{"formula": "Bi2TaSbO10", "sg": "P4mm", "xc": "DFT-PBE", "remark": "doubtful: it includes the strain energy of another functional's geometry", "formation energy [eV per atom]": -0.9}
{"formula": "AlCuAgPt", "sg": "Pmmm", "xc": "DFT-PBEsol", "electronic density of states near the Fermi level (within about 0.2 eV) [states/eV per atom]": 0.370, "average electron speed at the Fermi level [10⁵ m/s]": 7.059}
{"formula": "zirconium oxide (ZrO2)", "sg": "P4_2/nmc", "case": "external pressure of 8 GPa", "experiment": "ZrO2 (tetragonal, P42/nmc): smallest direct gap 5.87 eV (film, nanostructure, 5 nm layers in Al2O3 nanolaminate, Al2O3 absorption subtracted, optical transmission and reflection)", "xc": "hybrid DFT (HSE06)", "calculated minimum vertical band gap [eV]": 5.928}
{"formula": "ScLiN2Cl2", "sg": "P2_1/c", "xc": "PET-MAD-S 1.6 (machine-learned potential)", "bulk modulus B [GPa]": 42}
{"formula": "NbTa3N4O4", "sg": "Cm", "case": "biaxially strained by +3% in the (001) plane", "xc": "vdW-DF-C09", "V/N [Å³/atom]": 14}
{"formula": "Zn5MgO6", "sg": "P-4m2", "case": "under uniaxial strain of +0.75% in the [100] direction", "xc": "DFT-PBE", "ΔE vs. the undeformed cell [meV/atom]": 0.246, "uniaxial stress (tension positive) [GPa]": 0.928}
{"formula": "CdSn3O4", "sg": "R3m", "case": "external pressure of 1 GPa", "xc": "rev-vdW-DF2", "calculated energy gap [eV]": 1.0}
{"formula": "MoReO6", "sg": "P4mm", "case": "under uniaxial strain of +1% in the [100] direction", "xc": "DFT-PBEsol", "V/N [Å³/atom]": 14}
{"formula": "ZrMo4N5", "sg": "Immm", "xc": "DFT-PBE", "formation energy [eV per atom]": -0.5}
{"formula": "InGaNAs", "sg": "R3m", "case": "external pressure of 2 GPa", "xc": "rVV10", "lattice parameter a [Å]": 3.140, "c lattice constant [Å]": 26.11, "crystallographic density Dx [g/cc]": 6.108, "average nearest-neighbor distance ⟨dNN⟩ [Å]": 2.170, "shortest bond length from Ga to its first coordination sphere [Å]": 1.935, "largest Ga–ligand distance in the first coordination shell [Å]": 1.935}
{"formula": "MgLiHBr2", "sg": "P2/m", "xc": "DFT-PBEsol", "formation energy [eV per atom]": -1.1}
{"formula": "tungstenite (tungsten disulphide)", "sg": "P6_3/mmc", "experiment": "WS2 (P63/mmc): Young's modulus 302.4 GPa (monolayer)", "xc": "rev-vdW-DF2", "isotropic shear modulus μ (Hill approximation) [GPa]": 43.50, "modulus of elasticity (Hill average) [GPa]": 105.0, "elastic stiffness coefficient c11 [GPa]": 243.6, "elastic stiffness coefficient c12 [GPa]": 53.85, "elastic stiffness coefficient c13 [GPa]": 10.77}
{"formula": "CsRbGe2Cl6", "sg": "Pm", "xc": "DFT-PBEsol", "electron effective mass m* [m_0]": 1.17}
{"formula": "argutite (germanium oxide)", "case": "biaxially strained by -2% in the (001) plane", "xc": "CHGNet 0.3.0 (machine-learned potential)", "ΔE vs. the undeformed cell [meV/atom]": 8.093, "avg. in-plane stress (+ = tension) [GPa]": -6.475}
{"formula": "B3 aluminium phosphide", "experiment": "bulk modulus 95 GPa", "xc": "PW91", "bulk modulus B [GPa]": 83}
{"formula": "PbCd3Se2Te2", "sg": "Pm", "case": "-2.4% biaxial strain in the (010) plane", "xc": "DFT (LDA)", "calculated minimum vertical band gap [eV]": 0.857}
{"formula": "Ta6GeSi", "sg": "Pm-3", "xc": "DFT-PBEsol", "formation energy [eV per atom]": -0.2}
{"formula": "AlGa2LuO6", "sg": "Cm", "xc": "DFT-PBE", "remark": "doubtful", "lattice parameter a [Å]": 12.78}
{"formula": "Ag2BaSe2", "sg": "I4/mmm", "xc": "SevenNet-0 (machine-learned potential)", "remark": "without LO-TO splitting", "highest-frequency Γ mode without LO–TO splitting [cm⁻¹]": 145}
{"formula": "hafnium dioxide (HfO2)", "sg": "Pca2_1", "case": "+2% strain along the [100] axis, no transverse cell relaxation", "experiment": "unstrained HfO2 (phase not stated): band gap 5.8 eV (approximate value)", "xc": "HSE06@PBE", "calculated energy gap [eV]": 6.3}
{"formula": "BAl3Sb4", "sg": "Pmm2", "case": "external pressure of 4.5 GPa", "xc": "DFT-PBEsol", "largest Sb–ligand distance in the first coordination shell [Å]": 2.734, "ΔV/V0 [%]": -13.38}
{"formula": "wurtzite aluminium nitride", "case": "+1.6% strain along the [0001] axis, no transverse cell relaxation", "experiment": "AlN (F-43m): highest zone-centre phonon 646 cm⁻¹ (film, infrared spectroscopic ellipsometry)", "xc": "DFT-PBE", "remark": "without LO-TO splitting", "highest-frequency Γ mode without LO–TO splitting [cm⁻¹]": 689}
{"formula": "spinel Rh2MnO4", "xc": "PBE+U", "magnetization M [μB per atom]": 0.0}
{"formula": "Bi3Sr2K5", "sg": "I4/mmm", "xc": "hybrid DFT (HSE06)", "calculated energy gap [eV]": 0.5}